Computed values

With rVV10, we obtain for C$_{16}$H$_{28}$N$_2$S$_2$Zn [C2, No. 5] a volume per atom of 9.2 Å³ per atom.
Calculations on C$_6$H$_{16}$ClN [P31c, No. 159] with r2SCAN+D3(BJ) yield a volume per atom of 8.3 Å³ per atom. In experiments on it, the volume is 8.60 Å³/atom (120 K, diffraction).
With r2SCAN, we obtain for scandium carbide (Sc$_2$C) [P-3m1, No. 164] a volume per atom of 18.0 Å³ per atom.
With r2SCAN, we obtain for Pt$_7$Pd intermetallic [Fm-3m, No. 225] (+1.5% biaxial strain in the (001) plane) a volume per atom of 15.4 Å³ per atom.
With r2SCAN, we obtain for magnesium cadmium sulfide (MgCd$_6$S$_7$) [R3m, No. 160] a volume per atom of 25.0 Å³ per atom.
Calculations on barium scandium gold telluride (BaScAuTe$_3$) [Cmcm, No. 63] with PET-OMat-S+D3(BJ) (machine-learned potential) yield a volume per atom of 29.3 Å³ per atom.
With HSE06, we obtain for HfVAg intermetallic [P4/nmm, No. 129] a volume per atom of 17.4 Å³ per atom.
With r2SCAN, we obtain for TaTi$_2$Mo$_3$ intermetallic [I4/mmm, No. 139] a volume per atom of 16.0 Å³ per atom.